{"compound": "orthorhombic WMo (100) surface", "space_group": "No. 65", "system": "6.3 Å film", "method": "GGA-PBEsol", "electron work function [eV]": 4.10}
{"compound": "B6C3SeS2", "system": "Sb substituting for S in a sheet, 1 in 6", "method": "GGA-PBE", "remark": "doubtful", "electron work function [eV]": 4.05}
{"compound": "gold (Au)", "system": "(111) face, 21.2 Å film", "method": "GGA-PBEsol", "electron work function [eV]": 5.30, "expt.": "work function = 5.31 eV ((111) face)"}
{"compound": "CaHfIrZn", "space_group": "F-43m", "system": "(110) surface, 9.4 Å film", "method": "GGA-PBE", "electron work function [eV]": 2.30}
{"compound": "hexagonal zirconium mononitride (ZrN)", "space_group": "No. 194", "system": "(10-10) face, 8.3 Å film", "method": "GGA-PBE", "electron work function [eV]": 3.43, "expt.": "ZrN (Fm-3m): work function = 3.9 eV"}
{"compound": "cubic tantalum metal (Ta)", "space_group": "No. 223", "system": "(001) face, 5.9 Å film", "method": "PBE+rVV10L", "electron work function [eV]": 3.69, "expt.": "Ta (Im-3m): work function = 4.15 eV (single crystal, (001) face)"}
{"compound": "C40 VSi2", "space_group": "P6422", "system": "(0001) surface, 10.6 Å film", "method": "GGA-PBE", "electron work function [eV]": 4.11, "expt.": "VSi2 (P6222): work function = 3.2 eV (298 K)"}
{"compound": "phi-AgIn2 (101) surface", "space_group": "No. 140", "system": "10.8 Å film", "method": "PW91", "electron work function [eV]": 4.10}
{"compound": "tetragonal CuAsN2 (110) surface", "space_group": "No. 122", "system": "4.8 Å film", "method": "LDA", "electron work function [eV]": 5.49}
{"compound": "rhombohedral BeTiCTe (11-20) surface", "space_group": "No. 160", "system": "8.4 Å film", "method": "GGA-PBEsol", "remark": "doubtful: the cells may differ in a second way, such as a distortion that only some of them made, so their differences needn't come from the stated change", "electron work function [eV]": 4.24}
{"compound": "tetragonal CoNiCu (100) surface", "space_group": "No. 107", "system": "4.9 Å film", "method": "r²SCAN", "electron work function [eV]": 4.35}
{"compound": "orthorhombic W2GeSi3 (010) surface", "space_group": "No. 38", "system": "6.9 Å film", "method": "GGA-PBE", "electron work function [eV]": 4.34}
{"compound": "PtSe2", "system": "Bi substituting for Pt in a sheet, 25% Bi", "method": "GGA-PBEsol", "electron work function [eV]": 5.00}
{"compound": "TiSSe", "system": "sheet", "method": "GGA-PBE", "remark": "doubtful", "electron work function [eV]": 5.40}
{"compound": "Fe4Ni", "system": "(100)-oriented film, about 12 Å thick ({211} on the underlying cubic axes)", "method": "PBE+rVV10L", "electron work function [eV]": 4.24}
{"compound": "RhAl3", "space_group": "P4/mmm", "system": "(110) surface, 8.1 Å film", "method": "r²SCAN", "electron work function [eV]": 4.60}